1. CuSe3Br in No. 53: optB86b-vdW calculated least direct gap 0.87 eV
2. CdSc2S4 in No. 227, on the r2SCAN structure: QSGW calculated band gap 2.87 eV; vs expt.: band gap 2.3 eV (spinel)
3. zinc-blende boron phosphide in No. 216, on the r2SCAN structure: B3LYP calculated least direct gap 4.85 eV; vs expt.: BP (F-43m): smallest direct gap 4.25 eV (film, photo- and electroreflectance)
4. EuIr2Si2 in No. 139: PBE0 lattice constant a 4.096 Å, lattice constant c 10.278 Å; vs expt.: a = 4.066, c = 10.022 Å (10 K, synchrotron powder diffraction)
5. CaB6 (calcium hexaboride) in No. 221: LDA volume 9.8 Å³/atom; vs expt.: volume 10.21 Å³/atom (diffraction)
6. chrysoberyl (beryllium aluminate): PBE0 (remark: of the electrons alone, at long wavelengths) refractive index 1.72, birefringence 0.00526; vs expt.: refractive index 1.74 (chrysoberyl, mean of principal indices), size of the birefringence 0.009 (chrysoberyl, single crystal, approximate)
7. B2 cesium auride, on the r2SCAN structure: B3LYP calculated band gap 1.82 eV; vs expt.: optical gap 2.6 eV (CsCl type, 298 K)
8. NaCaB5O6(OH)6·5H2O in P-1: PBE0 volume 8.6 Å³/atom; vs expt.: volume 8.61 Å³/atom (diffraction)
9. olivine-type cadmium orthogermanate in No. 62: SCAN formation energy -1.54 eV/atom
10. pyrophanite (manganese titanate): GGA-PBE formation energy -2.41 eV/atom; vs expt.: formation enthalpy -1359 kJ/mol (298 K, Kubaschewski's thermochemical tables)
11. alpha-antimony tetroxide, on the r2SCAN structure: diffusion Monte Carlo cohesive energy 4.33 eV per atom; vs expt.: SbO2 (phase not stated): cohesive energy 4.1853 eV per atom (0 K)
12. FeOCl (iron oxychloride) in No. 59: GGA-PBEsol lattice constant a 3.324 Å, lattice constant b 3.640 Å, lattice constant c 8.160 Å; vs expt.: a = 3.302, b = 3.78, c = 7.917 Å (diffraction, on the paper's own axes)
13. Heusler Rh2MnGe: PBE0 lattice constant a 6.039 Å; vs expt.: a = 5.993 Å (L21, 298 K)
14. IrSe2 (iridium diselenide) in No. 62: revPBE formation energy -0.26 eV/atom
15. BaY2CuO5 in Pnma: B3LYP calculated band gap 3.66 eV
16. orthorhombic LuFeO3 in Pnma: LAK volume 11.2 Å³/atom; vs expt.: volume 10.94 Å³/atom (diffraction)
17. double perovskite barium magnesium tungstate, on the r2SCAN structure: HISS calculated least direct gap 5.08 eV
18. rock-salt manganese sulfide: OFR2 formation energy -0.71 eV/atom; vs expt.: formation enthalpy -214 kJ/mol (298 K, thermochemical tables)
19. Nb3Br8 in R-3m: HSEsol volume 26.2 Å³/atom; vs expt.: volume 25.64 Å³/atom (diffraction)
20. Cr in Im-3m: rVV10 spin moment of Cr 0.75 μB; vs expt.: ordered moment 0.6 μB (for Cr, bulk)
21. TiRh3 in Pm-3m: r²SCAN cohesive energy 5.90 eV per atom
22. alpha-molybdenum trioxide: PBE+U (remark: it relaxed far from the starting structure; the highest of several in any direction) LO phonon at Γ 1025 cm⁻¹
23. YAG (Y3Al5O12) in Ia-3d: GGA-PBEsol longitudinal speed of sound 8.39 km/s, transverse speed of sound 4.82 km/s, Debye temperature 721 K; vs expt.: longitudinal speed of sound 8.6 km/s (Voigt-Reuss-Hill average of measured elastic constants), transverse speed of sound 4.94 km/s (garnet, 298 K, zero-pressure intercept of fit to high-pressure data, sideband fluorescence), Debye temperature 750 K (single crystal)
24. Cu2O(SO4) in C2/m: r²SCAN+D3 spin moment of Cu 0.65 μB; vs expt.: ordered moment 0.86 μB (monoclinic dolerophanite, for Cu, 1.5 K, neutron powder diffraction)